crystal  symmetry  system  functional  remark  result  measured
Pt3Ni7  No. 25  (110) slab, 8.4 Å thin film  HISS  doubtful: it includes the strain energy of another functional's geometry  surface energy 1.20 J/m²  -
hexagonal InGaO3  -  molybdenum substituting for indium (Mo_In), substitution level 1/6  PBEsol+DMFT  -  largest lasting moment of a d shell in the paramagnet 2.810 μB; largest instantaneous moment of a d shell 2.968 μB  -
RuCo4NiCu2  No. 71  -  r2SCAN  -  formation energy 0.13 eV per atom  -
Co3CuAl2  No. 99  (110) slab, 7.9 Å thin film  r2SCAN  -  surface energy 1.77 J/m²  -
BaClBr  No. 62  neutral bromine vacancy (V_Br), 24-atom host supercell  r2SCAN  -  net spin moment of the cell 1 μB; largest spin moment on one atom 0.044 μB  -
Ti2Ta  -  (10-11)-oriented slab, approximately 9 Å thick, with Zr on the outermost Ti sites  HSE06  -  computed band gap 0.00 eV  -
CsFe2Sb2  I4/mmm  -  PBEsol  doubtful: the cells may differ in a second way, such as a distortion that only some of them made, so their differences needn't come from the stated change  volume 24.0 Å³ per atom  volume 24.62 Å³/atom (diffraction)
Ta4FeZn  No. 124  (101) slab, 7.8 Å thin film  vdW-DF3-opt1  -  density of states within about 0.2 eV of the Fermi level 1.137 states/eV per atom  -
MnPdO4  -  F substituting for O (next to 2 Mn and 1 Pd) in a sheet, 1 in 24  PBEsol  not the ground state  computed gap between filled and empty levels 0.000 eV  -
TiTaMn  No. 107  -  r2SCAN  -  lattice constant a 3.043 Å; lattice constant c 9.627 Å; density 10.57 g/cm³; mean distance to the nearest neighbour 2.600 Å; shortest distance between two atoms 2.597 Å  -
YPd2ZnGa2  No. 164  (10-10) slab, 11.0 Å thin film  optPBE-vdW  -  density of states within about 0.2 eV of the Fermi level 0.550 states/eV per atom  -
Ga2SeS  R3m  sheet, 3 layers  r²SCAN+D3(BJ)  doubtful  ionization energy 5.45 eV  -